Calculated properties

Ba8AgBi5(100) surface in I-4, no. 82, terminated by a half-occupied layer of AgBi, with 2 Ba beneath, from the bulk band edges by HSE06 hybrid DFT => IP 3.53 eV
MgGa4O7 in C2/c, Mn on Mg's site by r2SCAN with HSE06 band edges => transition level ε(1+/2+) measured from the VBM 0.72 eV, transition level ε(1+/2+) measured down from the CBM 3.78 eV, transition level ε(0/1+) measured from the VBM 2.73 eV, transition level ε(0/1+) measured down from the CBM 1.78 eV
rutile titanium(IV) oxide(101) surface in P4_2/mnm, no. 136, O-terminated, with Ti beneath, from the bulk band edges by r2SCAN meta-GGA => IP 6.95 eV [expt.: TiO2 (P42/mnm): ionisation energy 7.57 eV (single crystal, (001) face, UPS work function plus XPS valence-band edge)]
K3(CO3)F(0001) surface in R-3c, no. 167, terminated by a half-occupied layer of F, with K3CO3 beneath, from the bulk band edges by r2SCAN meta-GGA => IP 4.72 eV
Al2O3, Be migration by the interstitial mechanism, corundum, charge +2 by HSE06 hybrid DFT (remark: this method missed its lab check) => barrier to long-range migration in 3D 1.68 eV
MnGeCl4 in C2/m, no. 12 by HSE06 hybrid DFT => calculated energy band gap of an isolated layer 4.14 eV
Ba2ScSbO6 in Fm-3m, Sc on Sb's site by HSE06 hybrid DFT => transition level ε(2-/1-) measured from the VBM 0.84 eV, transition level ε(2-/1-) measured down from the CBM 4.50 eV
zinc-blende GaAs in F-43m, Ti on Ga's site by r2SCAN with HSE06 band edges => zero-phonon line (ZPL) for electron capture at q = +1 0.80 eV, relaxation energy for electron capture in charge state +1 0.11 eV, mean energy of the phonons coupled to electron capture by a center of charge +1 27 meV, lower bound on the Huang–Rhys factor S for electron capture in charge state +1 4.2, classical barrier for electron capture by multiphonon emission at a center of charge +1 1.04 eV, Eem (radiative e⁻ capture, initial charge +1) 0.69 eV
orpiment (arsenious sulfide) in P2_1/c, no. 14 by r2SCAN+rVV10 => calculated band gap 2.08 eV [expt.: band gap 2.5 eV (monoclinic)]
Hg2SeS in P3m1 by r2SCAN+rVV10 => volume per atom 27.3 A^3/atom
A15 triniobium aluminide(100) surface in Pm-3n, no. 223, terminated by a half-occupied layer of Nb, with Nb2Al beneath by r2SCAN meta-GGA => tensile surface stress τ averaged over in-plane directions 1.9 N/m
indium gallium zinc oxide (InGaZnO4) in P2/m, no. 10, indium–oxygen divacancy, an ordered alloy by r2SCAN meta-GGA (remark: the host may rearrange around v_In–v_O(+2); a lower state of v_In–v_O(+2) may be missing) => transition level ε(0/2+) measured from the VBM -0.28 eV